According to optB88-vdW, LaZrC (Pmmn, No. 59) has an average volume per atom of 22 Å3/atom.

At the DFT-r2SCAN level, In₃Ga₃AlSb₇ (R3m, No. 160) shows an average volume per atom of 32 Å3/atom.

According to PET-MAD-S 1.6+D3(BJ) (machine-learned potential), AlBNP (P3m1, No. 156) has an average volume per atom of 11 Å3/atom.

According to GAM, MgIn₂ZnF₆ (Fm3̄m, No. 225) has an average volume per atom of 15 Å3/atom.

At the DFT-r2SCAN level, GaAlS₂Se (Cm, No. 8) (-1.2% uniaxial strain along [010]) shows an average volume per atom of 23 Å3/atom.

According to DFT-r2SCAN, BaZnO2 (P3121) (-1.2% uniaxial strain along [0001]) has an average volume per atom of 17 Å3/atom. Experiment gives unstrained BaZnO2 (P3121) a volume of 16.84 Å³/atom (diffraction).

At the DFT-PBEsol level, SrMg₂N₂ (P3̄m1, No. 164) (+1% biaxial strain in the (0001) plane) shows an average volume per atom of 14 Å3/atom.

At the DFT-r2SCAN level, TiTaMoIr (F4̄3m, No. 216) shows an average volume per atom of 16 Å3/atom.

At the DFT-r2SCAN level, LaZrCo₂Pb₂ (P3̄m1, No. 164) shows an average volume per atom of 22 Å3/atom.

According to DFT-HSE06, ordered BaAs₀.₂₅P₂.₇₅ (P1, No. 1) has an average volume per atom of 26 Å3/atom.

According to vdW-DF-cx, TiCl₄ (I4̄2m, No. 121) has an average volume per atom of 30 Å3/atom. Experiment gives TiCl4 (P21/c) a volume of 29.62 Å³/atom (150 K, diffraction).

According to DFT-r2SCAN, Li₂ZrF₆ (P3̄1m, No. 162) has an average volume per atom of 11 Å3/atom. As measured, it has a volume of 11.09 Å³/atom (diffraction).

According to DFT-PBEsol, BaMnAs (P4/nmm, No. 129) has an average volume per atom of 26 Å3/atom.

At the DFT-r2SCAN level, CaMgRh₂O₂ (Fmmm, No. 69) shows an average volume per atom of 14 Å3/atom.

At the DFT-r2SCAN level, Y₂GeS (R3̄m, No. 166) shows an average volume per atom of 24 Å3/atom.

According to AM05, AlCdInO₄ (R3m, No. 160) has an average volume per atom of 12 Å3/atom.